Computed values

Task: estimate the r2SCAN+rVV10 result for K2MgSn in P63/mmc.
Answer: volume 35.6 Å³ per atom

Q: What does HSE06 hybrid DFT give for YCsO2 in #194?
A: The volume is 18.4 Å³ per atom.

Task: estimate the r2SCAN meta-GGA result for YbCoC2 in Amm2.
Answer: volume 11.7 Å³ per atom

Task: estimate the r2SCAN+rVV10 result for U5O13 in #10.
Answer: volume 19.2 Å³ per atom

Q: What does r2SCAN+rVV10 give for PbO4H4 in #43?
A: The volume is 8.5 Å³ per atom.

Q: What does GGA-PBE give for SnMg3Cs2Sb4 in #132?
A: The volume is 36.4 Å³ per atom.

As measured, FeO(OH) (Cmc21) has a volume of 9.31 Å³/atom (diffraction).
Q: What does GGA-PBE give for FeO(OH) in I4/m?
A: The volume is 10.5 Å³ per atom.

Task: estimate the GGA-PBE result for SnRh2Y2 in #127.
Answer: volume 21.3 Å³ per atom

Task: estimate the r2SCAN+U+rVV10 result for ReVBr6 in #84.
Answer: volume 30.0 Å³ per atom

Q: What does HSE06 hybrid DFT give for MoCrCl6 in #162?
A: The volume is 31.7 Å³ per atom.

Q: What does r2SCAN+rVV10 give for Rb3SiTe4 in #63?
A: The volume is 42.4 Å³ per atom.

Task: estimate the r2SCAN meta-GGA result for Nb2Tl5S4Br9 in #71.
Answer: volume 29.9 Å³ per atom

Q: What does r2SCAN meta-GGA give for Pd6Gd3Si4 in #65?
A: The volume is 18.1 Å³ per atom.

Task: estimate the GGA-PBE result for K2HfSe3 in Cmc21.
Answer: volume 33.4 Å³ per atom

In experiments on Sr2Fe2O5 (Ima2), the volume is 13.57 Å³/atom (diffraction).
Q: What does r2SCAN+rVV10 give for Sr2Fe2O5 in C2/c?
A: The volume is 12.9 Å³ per atom.

Q: What does GGA-PBE give for PtK2Te2 in #71?
A: The volume is 33.7 Å³ per atom.